DFT results

trigonal RuPt2 (#164) / PET-OMAD-S (machine-learned potential) / C44 102.7 GPa / Voigt-Reuss-Hill Poisson ratio ν_VRH 0.326 / longitudinal sound speed in the polycrystalline material 4.784 km/s / transverse elastic wave velocity in the polycrystal 2.429 km/s / Debye characteristic temperature from elastic data 333.0 K
tetragonal Cu2CdGeSe4, [100] axis strained uniaxially by -0.8% / DFT (r2SCAN) (remark: doubtful: the gap is so narrow that the bands may be crossed or inverted) / calculated direct band gap 0.142 eV [experimental value: unstrained Cu2CdGeSe4 (tetragonal stannite, I-42m): band gap = 1.2 eV (single crystal, 300 K, optical absorption)]